According to PET-OMAD-S (machine-learned potential), AuGaO2 in P6_3/mmc has a bulk modulus of 167 GPa. At the SevenNet-0 (machine-learned potential) level, InGa3AlN5 in Imm2 shows a shear modulus (Hill average) of 80.73 GPa, a Young's modulus (Hill average) of 209.0 GPa, a Poisson's ratio (Hill average) of 0.294, a Vickers hardness (empirical estimate) of 12.19 GPa, a longitudinal speed of sound in a polycrystal of 6.975 km/s and a transverse speed of sound in a polycrystal of 3.766 km/s. According to DFT (PBE), cubic perovskite BaTiO3 has an electron effective mass of 0.58 m_e. Experiment gives BaTiO3 (P4mm) an electron mass of 6.5 m_e (n-type). At the optB88-vdW level, Pb4C3Ge in P3m1 shows a density of states within about 0.2 eV of the Fermi level of 0.305 states/eV per atom. At the AM05 level, wurtzite InSb (remark: doubtful) shows an elastic constant C44 of 16.58 GPa, a Poisson's ratio (Hill average) of 0.298, a Vickers hardness (empirical estimate) of 2.922 GPa, a longitudinal speed of sound in a polycrystal of 3.481 km/s, a transverse speed of sound in a polycrystal of 1.868 km/s and an elastic Debye temperature of 189.1 K. In experiments on InSb (F-43m), the Poisson's ratio is 0.298 (isotropic average of measured elastic constants), the longitudinal speed of sound is 3.8 km/s and the transverse speed of sound is 1.91 km/s (293 K). In experiments on InSb (zincblende, F-43m), the Knoop hardness is 223 kgf/mm², or 2.19 GPa (300 K) and the Debye temperature is 200 K (from elastic constants). At the HSE06 hybrid DFT level, ordered Al0.25In0.75N in Cm (biaxially strained by -2.25% in the (010) plane, cell otherwise fixed) shows a calculated smallest direct gap of 1.702 eV. According to DFT (PBE), ordered Sn0.5Si0.5C in P3m1 has an electron effective mass of 0.37 m_e. According to r2SCAN meta-GGA, GeSn5N8 in I-4 has a bulk modulus of 104 GPa.